Compound	Symmetry	Case	Method	Remark	Result	experiment
antifluorite magnesium stannide	Fm-3m	-	DFT-LDA	-	isotropic shear modulus 32.0 GPa; isotropic Young's modulus 78.2 GPa; isotropic Poisson's ratio 0.223; elastic constant C11 82.8 GPa; elastic constant C12 29.1 GPa; elastic constant C13 29.1 GPa	shear modulus = 34.2 GPa (single crystal, isotropic average of measured single-crystal elastic constants), C11 = 82.4 GPa (300 K), C12 = 20.8 GPa
rhombohedral potassium metaborate	R-3c	-	B3LYP	-	computed band gap 6.01 eV	-
germanium	-	-	BLYP	-	lattice constant a 5.884 Å	a = 5.66 Å (diamond)
orthorhombic trinickel boride	Pnma	-	HSE06 hybrid DFT	-	volume 9.1 Å³ per atom	volume = 9.48 Å³/atom (293 K, diffraction)
hcp cadmium	-	-	revPBE+D3	-	bulk modulus 58 GPa	bulk modulus = 47.7 GPa
orthorhombic Na2ZnSn2S6	Fdd2	-	B3LYP	-	formation energy -0.84 eV per atom	-
zircon-type terbium vanadate	-	-	vdW-DF2	-	bulk modulus 124 GPa	bulk modulus = 122 GPa (zircon, powder, 300 K, high-pressure synchrotron XRD)
tetragonal lanthanum copper oxyselenide	P4/nmm	-	r2SCAN meta-GGA	-	volume 18.1 Å³ per atom	volume = 18.19 Å³/atom (diffraction)
sphalerite-type copper(I) fluoride	-	-	r2SCAN+D3	-	volume 13.5 Å³ per atom	-
cubic barium zirconate	-	-	PBEsol, harmonic, on the crystal relaxed again in that	-	highest phonon at Γ with LO-TO splitting 691 cm⁻¹	-
triclinic potassium dimolybdate	P-1	-	HSE06+D3	-	static dielectric constant 10.0	static permittivity = 7.5 (ceramic, microwave, conventionally sintered)
rock-salt MgS	Fm-3m	on the r2SCAN structure	DFT (PBEsol)	on the structure from r²SCAN, of the electrons alone, at long wavelengths	refractive index 2.35; birefringence 0.000	refractive index = 2.271 (B1, at 589 nm)
Laves phase CsBi2	Fd-3m	-	vdW-DF2	-	lattice constant a 10.151 Å	a = 9.746 Å (C15)
BaEu2ZnO5	Pnma	-	r2SCAN meta-GGA	-	lattice constant a 12.522 Å; lattice constant b 5.778 Å; lattice constant c 7.200 Å	a = 7.179, b = 12.536, c = 5.791 Å (orthorhombic green phase (BaY2CuO5 type), (Pbnm setting, x-ray powder Rietveld refinement, on the paper's own axes)
chalcopyrite lithium indium telluride	I-42d	-	BLYP	-	lattice constant a 6.654 Å; lattice constant c 13.094 Å	a = 6.418, c = 12.498 Å (chalcopyrite)
1T-platinum disulfide	P-3m1	-	r2SCAN meta-GGA	-	cohesive energy 4.29 eV per atom	cohesive energy = 4.25 eV per atom (heats of formation)
calcium magnesium orthosilicate olivine	-	-	B3LYP	-	volume 12.4 Å³ per atom	volume = 12.24 Å³/atom (diffraction)
TaMn2	P63/mmc	-	revPBE	-	lattice constant a 4.836 Å; lattice constant c 7.970 Å	a = 4.852, c = 7.911 Å (MgZn2 type (C14))
tetragonal terbium tetraboride	P4/mbm	-	r2SCAN+rVV10	-	isotropic shear modulus 156 GPa; isotropic Young's modulus 366 GPa; isotropic Poisson's ratio 0.176; elastic constant C11 470 GPa; elastic constant C12 76.7 GPa; elastic constant C13 35.6 GPa	-
LiLuF4	I41/a	-	r2SCAN+rVV10	-	lattice constant a 5.084 Å; lattice constant c 10.479 Å	a = 5.132, c = 10.59 Å (scheelite type)
zinc aluminate spinel	-	-	B3LYP	-	computed least direct gap 6.21 eV	-
LuCd4O(BO3)3	Cm	-	r2SCAN0	-	volume 11.6 Å³ per atom	volume = 11.77 Å³/atom (293 K, diffraction)
rhombohedral sodium indate	R-3m	-	rVV10	-	formation energy -1.79 eV per atom	-
rock-salt niobium nitride	-	-	DFT (PBEsol)	-	bulk modulus 336 GPa	bulk modulus = 292 GPa (single crystal, from measured single-crystal elastic constants)
Cs2CuCl4	Pnma	-	r2SCAN meta-GGA	-	bulk modulus 14 GPa	bulk modulus = 15 GPa
orthorhombic antimony sulfobromide	Pnma	-	DFT (PBE)	it relaxed far from the starting structure	lattice constant a 8.548 Å; lattice constant b 3.989 Å; lattice constant c 10.929 Å	a = 8.178, b = 3.934, c = 9.7 Å (diffraction, on the paper's own axes)
L10 PtHg	-	-	RPBE	-	formation energy 0.21 eV per atom	-
galena (lead sulfide)	-	-	HSE06+D3	of the electrons alone, at long wavelengths	refractive index 3.78; birefringence 0.000	refractive index = 4.2 (mean over infrared transmission region)
rock-salt silver chloride	Fm-3m	-	r2SCAN, Reuss's bound at 300 K	-	bulk modulus 45 GPa	bulk modulus = 44.1 GPa
MoSi2-type Hf2Cu	I4/mmm	-	r2SCAN, corrected for spin-orbit coupling	-	formation energy -0.16 eV per atom	-
C15 ScIr2	-	-	PBE+D3	-	lattice constant a 7.336 Å	a = 7.348 Å (C15)
demicheleite-(Cl) (BiSCl)	Pnma	on the r2SCAN+rVV10 structure	r2SCAN0	-	computed least direct gap 3.53 eV	band gap = 1.89 eV (SbSI type)